Formula  Space group  System  Method  Remark  low-frequency dielectric constant  observed
SrCaO4  C2  -  DFT (PBEsol)  -  9  -
O6 Pd2 Zr1  P-31m  under uniaxial strain of +1% in the [1-100] direction, other dimensions fixed  r2SCAN meta-GGA  -  24  -
Br1 Ca1 Cl1  P2_1/m  -  r2SCAN meta-GGA  -  7  -
Ca2 F2 S1  P-3m1  shear strain of +1.5% between the [0001] and [1-100] directions  r2SCAN meta-GGA  -  9  -
Ca1 Fr2 H4  I4/mmm  -  DFT (PBEsol)  -  9  -
Ag1 F4 Rb3  Immm  -  DFT (PBEsol)  -  7  -
rutile germanium dioxide  -  -  DFT (PBEsol)  -  14  static permittivity = 14.5 (single crystal, in the basal plane, infrared reflectance)
YAgSe2  C2/m  +1% biaxial strain in the (010) plane, other dimensions held  DFT (PBEsol)  -  15  -
H6 Os1 Sr2  Fm-3m  -  r2SCAN meta-GGA  -  10  -
F3 Mo1 O3 Rb3  R3  -  r2SCAN meta-GGA  -  7  -
Cs1 Ga1 H4  F-43m  -  PBEsol+D3(BJ)  -  5  -
Na3TaSSe3  R3m  -  r2SCAN meta-GGA  -  3  -
barium peroxide  Immm  -  r2SCAN meta-GGA  -  11  BaO2 (C11, I4/mmm): static permittivity = 10.7 (at 2 MHz)
LiLaSTe  P3m1  -  DFT (PBEsol)  -  12  -
cubic spinel cadmium indate  -  (110) biaxial strain, ε = +1%  r2SCAN meta-GGA  -  11  -
As1 B1 Ga3 P3  Amm2  -  r2SCAN meta-GGA  doubtful  12  -
chalcopyrite silver aluminum telluride  -  (110) biaxial strain, ε = +0.8%  DFT (PBEsol)  doubtful  11  -
zirconia  Pca2_1  (010) biaxial strain, ε = -1%  r2SCAN meta-GGA  -  25  ZrO2 (phase not stated): static permittivity = 25 (gate dielectric)
Na2SrBr4  C2/m  -  r²SCAN+D3(BJ)-ATM  -  6  -
Cs2 I1 N3  P4/mbm  -  DFT (PBEsol)  -  7  -
B1 La1 S3  C2/m  -  r2SCAN meta-GGA  -  18  -
zincblende magnesium selenide  -  (001) biaxial strain, ε = +3%  DFT-LDA  -  7  -
CsAu2RhCl6  R-3  -  DFT (PBEsol)  doubtful  8  -
Al2 As1 Sb1  Pmn2_1  -  DFT (PBEsol)  doubtful  13  -
Ge1 O8 P2 Sr1  C2/m  -0.5% uniaxial deformation along [010]  r2SCAN meta-GGA  -  11  -
Br1 Cl1 O2 Y2  P4mm  -  DFT (PBEsol)  -  15  -
F1 H4 Li5  R-3m  -  r²SCAN+D3(BJ)  -  11  -
Rb2 S4 Sn1 Sr1  I-42m  -  r²SCAN+D3(BJ)  -  8  -
Mg1 S2 Zn1  Pna2_1  (001) biaxial strain, ε = +1%  DFT (PBEsol)  -  8  -
O6 Sb2 Sn1 Sr1  R3  +3% uniaxial deformation along [0001]  r2SCAN meta-GGA  doubtful  7  -
K1 O2 Rb1 Tl2  Cm  -  r²SCAN+D3(BJ)  -  9  -
Hf2TiGeO8  C222  -  r2SCAN meta-GGA  doubtful: two programs disagree under PBEsol  29  -